Simulation summary

According to HSE, Si-site Sn in Fe3C-type Pt3Si (1 of 8 replaced) has an average DOS within approximately ±0.4 eV of the Fermi level of 0.195 states/eV per atom.

According to HSE12s, FeY2C2 (space group C2/m, No. 12) has a magnetic moment per atom of 0.41 μB/atom.

According to r²SCAN, Si-site W in gamma-Nb5Si3 (5.56% W-doped) has an average DOS within approximately ±0.4 eV of the Fermi level of 0.590 states/eV per atom.

At the r²SCAN level, Zr substituting for Nb in Nb2MoCo (space group Fm-3m) (1 in 16) shows an average DOS within approximately ±0.4 eV of the Fermi level of 0.630 states/eV per atom, a spin polarization around the Fermi energy of 31.14 %, a total magnetization of the cell of 9.249 μB and a largest atomic spin magnetic moment of 1.494 μB.

At the HSE level, Ba3CaFe2O9 (space group P-3m1) shows a calculated max. energy gap near EF of 2.138 eV, a calculated energy gap between occupied and unoccupied states of 2.138 eV and a largest atomic spin magnetic moment of 2.739 μB.

According to GGA-PBEsol, SrSiO3 (space group Pna2_1, No. 33) (remark: without LO-TO splitting) has a highest Γ-point phonon frequency of 1031 cm-1.

According to MACE-MPA-0 (machine-learned potential), CoRhHfSc (space group F-43m, No. 216) has a longitudinal sound speed in the polycrystalline material of 4.678 km/s, a polycrystalline transverse sound velocity of 2.264 km/s and an elastic Debye temperature θD of 298.4 K.

At the GGA-PBEsol level, a neutral Si interstitial in Sc8Si3Te4Se (space group R-3m, No. 166) (32-atom host supercell, chemical potentials taken from the elemental phases) shows a ΔEf of 2.40 eV.

According to r2SCAN+SOC, Ga-site Hg in Ga2Sc6N (space group Fm-3m, No. 225) (1 of 8 replaced) has a ΔE_sub of -0.08 eV.

According to rVV10, UB2O6 (space group C2/c, No. 15) has a formation energy per atom of -2.83 eV atom⁻¹. Measurements on it find a formation enthalpy of -2543 kJ/mol, or -2.928 eV/atom (298.15 K, reaction calorimetry).

According to WC, the Li4OBr2 (100) surface (space group I4/mmm, No. 139) (5.8 Å thick film) has an electron affinity χ of 1.96 eV.

According to SevenNet-l3i5 (machine-learned potential), Co substituting for Ni in VNi2Al (space group Fm-3m) (1 in 16) has a ΔE_sub of -0.03 eV.

According to LDA, Ga-site Al in Ga2InZr2 (space group P4/mbm, No. 127) (1 of 12 replaced) has an average DOS within approximately ±0.4 eV of the Fermi level of 0.492 states/eV per atom.

At the r²SCAN level, Br-site Te in BiAgCs2Br6 (space group I4/mmm, No. 139) (1 of 18 replaced) shows a lattice parameter a of 8.042 Å, a unit cell dimension c of 11.44 Å, an average distance from the impurity site to the 2 nearest atoms of 2.872 Å and a change in cell volume per atom of 1.496 %.

At the WC level, the Ga2PBi (110) surface (space group I-42d, No. 122) (4.2 Å thick film) shows an ionization potential (IP) of 4.94 eV.

At the r²SCAN level, Se-site As in CuGePSe (space group R3m, No. 160) (1 of 13 replaced) shows a lattice parameter a of 3.841 Å, a unit cell dimension c of 19.06 Å, an average distance from the impurity site to the 4 nearest atoms of 2.325 Å and a change in cell volume per atom of -0.199 %.